Calculated properties

Within PBEsol, LuCuO2 in R-3m is found to have a volume per atom of 14.3 Å³ per atom. Within PET-OMAD-S (machine-learned potential), hexagonal LiZnAs in P6_3mc, no. 186 is found to have a volume per atom of 16.3 Å³ per atom. Within r2SCAN+rVV10, cubic Mg2PdAg in Fm-3m, no. 225 is found to have a volume per atom of 16.6 Å³ per atom. Within PBEsol, monoclinic InGa2NSb2 in Cm, no. 8 is found to have a volume per atom of 23.0 Å³ per atom. Within PBEsol, monoclinic CdIn2GeSbAs3 in Cm, no. 8 is found to have a volume per atom of 28.0 Å³ per atom. Ta2Se in P4/nmm (+0.8% uniaxial strain along [100]) was studied in rVV10, where its volume per atom equals 19.8 Å³ per atom. In experiments on unstrained Ta2Se (P4/nmm), the volume is 18.67 Å³/atom (diffraction). Within HSE06+D3(BJ), tetragonal Zr2NbTe2 in I4/mmm, no. 139 is found to have a volume per atom of 22.0 Å³ per atom. Within HSE06, Hg2Zn3S3Te2 in Cm is found to have a volume per atom of 25.4 Å³ per atom. Within vdW-DF-C09, AsSeCl in P3m1 (+3% biaxial strain in the (0001) plane) is found to have a volume per atom of 23.9 Å³ per atom. hexagonal YFI2 in P6_3/mmc, no. 194 (-3% biaxial strain in the (11-20) plane) was studied in HSE06+D3, where its volume per atom equals 27.4 Å³ per atom. Within r2SCAN0, trigonal Mg2Zn2S3Te in P3m1, no. 156 is found to have a volume per atom of 23.3 Å³ per atom. Within PBEsol, CuAu-ordered Al0.5Ga0.5N is found to have a volume per atom of 10.9 Å³ per atom. Within HSEsol+SOC, cubic Ta3Ru in Pm-3n, no. 223 is found to have a volume per atom of 16.5 Å³ per atom. GaAl4AsSb4 in R3m (+3% biaxial strain in the (0001) plane) was studied in PET-MAD-S 1.6 (machine-learned potential), where its volume per atom equals 29.5 Å³ per atom. Ge3Sb2SeTe5 in R3m was studied in LDA, where its volume per atom equals 27.4 Å³ per atom. monoclinic ZrSe3 in P2_1/m, no. 11 (+1% uniaxial strain along [010]) was studied in r2SCAN+D3(BJ), where its volume per atom equals 24.1 Å³ per atom. Experimentally, unstrained ZrSe3 (P21/m) has a volume of 23.89 Å³/atom (diffraction).